Computed values

formula & space group & case & method & remark & result & lab value \\
\hline
Ca3Ir4Si4 & I-43m & - & DFT (r2SCAN) & - & magnetization M 0.00 μB/atom & - \\
SrLaGa$_{3}$ & No. 63 & spin-orbit: if heavy & isotropic Eliashberg theory in r2SCAN & - & T$_{c}$ (isotropic Migdal–Eliashberg) 2.0 K & - \\
CdZn$_{2}$Te$_{3}$ & No. 9 & - & AMSET without the carriers' screening of phonons (r2SCAN's bands fitted to HSE06's, with spin-orbit coupling) & - & S (AMSET, n$_{e}$ = 10¹⁹ cm⁻³, T = 900 K) -180 μV/K; inverse electron lifetime due to polar phonons in the impurity-free crystal at 900 K 71.8 per ps; Fröhlich scattering fraction for electrons in the impurity-free crystal at 900 K 92 %; σ (AMSET, n$_{e}$ = 10¹⁹ cm⁻³, T = 900 K) 191 S/cm & - \\
CdSb-type zinc monoarsenide & - & - & HSEsol & - & computed lowest direct bandgap 1.35 eV; density ρ 6.13 g cm⁻³; energy relative to competing phases 11 meV atom⁻¹ & - \\
Ti$_{4}$MoSe$_{4}$ & No. 87 & - & DFT (r2SCAN) & - & modulus of rigidity 57 GPa; E 143 GPa & - \\
MgPd$_{2}$ & No. 62 & - & DFT (r2SCAN) & - & density ρ 8.60 g cm⁻³; energy relative to competing phases -13 meV atom⁻¹; cohesive energy 3.89 eV/atom; DOS(E$_{F}$) 0.20 per eV per atom & - \\
double perovskite LiLa$_{2}$MoO$_{6}$ & - & - & r2SCAN+U & - & density ρ 6.27 g cm⁻³; energy relative to competing phases -1 meV atom⁻¹ & - \\
Ti$_{4}$WC$_{5}$ & No. 12 & - & linear response in r2SCAN & - & electron-phonon coupling constant 0.49 & - \\
LiCaZn & C2/m & - & DFT (r2SCAN) & - & magnetization M 0.00 μB/atom & - \\
Ag$_{5}$Ga & No. 12 & - & DFT (r2SCAN) & - & modulus of rigidity 21 GPa; E 58 GPa & - \\
Rb$_{2}$Tl$_{2}$Br$_{5}$ & No. 46 & - & r2SCAN+rVV10 & - & computed band-gap energy 0.00 eV & - \\
Ce$_{3}$Th$_{4}$O$_{14}$ & No. 12 & - & r2SCAN+rVV10 & - & density ρ 8.87 g cm⁻³; energy relative to competing phases 8 meV atom⁻¹; cohesive energy 7.77 eV/atom & - \\
BeHgTe2 & I-42d, No. 122 & temperature: 900, carriers: electrons, doping: 19 & DFT (r2SCAN) & - & Fröhlich scattering fraction for electrons in the impurity-free crystal at 900 K 88 %; inverse electron lifetime due to polar phonons in the impurity-free crystal at 900 K 205.5 per ps; σ (AMSET, n$_{e}$ = 10¹⁹ cm⁻³, T = 900 K) 28 S/cm; CBM deformation potential E$_{def}$ 3.8 eV; electronic contribution to the dielectric constant as entered in AMSET 9.5; static dielectric constant used in AMSET 15.1 & - \\
Re$_{7}$Ni$_{9}$ & No. 139 & - & r2SCAN+DMFT at 600 K with a fixed double counting & with mostly assumed scattering & κ$_{e}$(600 K) from paramagnetic DMFT 48.1 W/(m K) & - \\
NaLu$_{2}$F$_{7}$ & No. 166 & (01-12) facet & DFT (r2SCAN) & - & surface energy 0.41 J/m² & - \\
Sc$_{2}$ZrCo & No. 63 & - & DFT (r2SCAN) & - & magnetization M 0.00 μB/atom & - \\
Y2AsBr2 & R-3m & - & DFT (r2SCAN) & - & V/N 29.0 Å^3/atom & - \\
ZnCrTi(PO$_{4}$)$_{3}$ & No. 161 & - & r2SCAN+U & - & density ρ 3.48 g cm⁻³; energy relative to competing phases 8 meV atom⁻¹ & - \\
Mg$_{5}$VRh$_{6}$ & No. 65 & - & DFT (r2SCAN) & - & V/N 14.5 Å^3/atom & - \\
InNb3N4 & Pm-3m & - & DFT (r2SCAN) & - & magnetization M 0.00 μB/atom & - \\
In$_{2}$SnSe$_{4}$ & No. 12 & - & HSE06 with spin-orbit coupling where it matters, at 300 K & - & HSE06 hole DOS mass 0.37 mₑ & - \\
half-Heusler MgPtSb & F-43m & wavelength: 633, thickness: 10 & PBEsol, for the best-conducting or the mean polarisation & above a zero of ε1 at 2.01 eV that is too damped to count & energy of the lowest-lying plasmon mode for the most conducting or the mean polarization 14.83 eV & - \\
Ca$_{3}$RhC$_{4}$ & No. 71 & - & DFT (r2SCAN) & - & density ρ 3.87 g cm⁻³; energy relative to competing phases 159 meV atom⁻¹; cohesive energy 5.42 eV/atom; DOS(E$_{F}$) 0.47 per eV per atom & - \\
Ba$_{2}$Ca(BO$_{3}$)$_{2}$ & No. 166 & - & DFT (r2SCAN) & - & V/N 13.8 Å^3/atom & Ba2Ca(BO3)2 (C2/m): volume = 13.76 Å³/atom (diffraction) \\